DFT results

formula & symmetry & system & functional & remark & result & measured \\
\hline
AgZn5 & Cmmm, orthorhombic & +1.2% biaxial strain in the (001) plane & vdW-DF-cx & - & calculated band gap Eg 0.00 eV & - \\
MnFe & Cmmm, orthorhombic & - & MS-B86bl & doubtful & magnetic moment 0.01 μB/atom & - \\
Nb3SbO8F4 & Pmm2, orthorhombic & - & HSEsol & - & calculated direct gap Eg,dir 3.467 eV & - \\
In4Al3Sb2As5 & R3m, rhombohedral & -2.4% biaxial strain in the (10-10) plane & DFT-r2SCAN & - & V/N 27.0 A^3/atom & - \\
SrSbS4 & P-1, triclinic & +3% biaxial strain in the (001) plane, other dimensions held & DFT-r2SCAN & - & average nearest-neighbor distance 2.434 Å; min. S–1NN distance 2.078 Å; longest S bond length in the first coordination shell 2.980 Å & - \\
SrMg3PbN4 & P1, triclinic & P1 order with 46% unlike pairs & DFT-r2SCAN & doubtful: a label or description may not fit the structure that was computed & energy measured from that of the Cm ordering with an unlike-pair fraction of 46% 8.617 meV/atom & - \\
MnNi3Ga2 & P-3m1, trigonal & spins parallel & AM05 & - & V/N 11.7 A^3/atom & - \\
TiMnIrSn & F-43m, cubic & - & DFT-r2SCAN & - & V/N 14.9 A^3/atom & - \\
Cu2TlBSe4 & Ama2, orthorhombic & - & DFT (LDA) & - & DOS near EF (about ±0.4 eV) 0.268 states/eV per atom & - \\
Nb2Sn3S10 & C2/m, monoclinic & - & PBE0 & - & calculated direct gap Eg,dir 1.206 eV & - \\
1T'-TaTe2 & C2/m & -3% biaxial strain in the (100) plane & r2SCAN+D3(BJ) & - & V/N 25.7 A^3/atom & unstrained TaTe2 (C2/m): volume = 26.32 Å³/atom (diffraction) \\
manganese ditelluride (MnTe2) & Cmce, orthorhombic & - & rev-vdW-DF2 & - & magnetic moment 0.91 μB/atom & - \\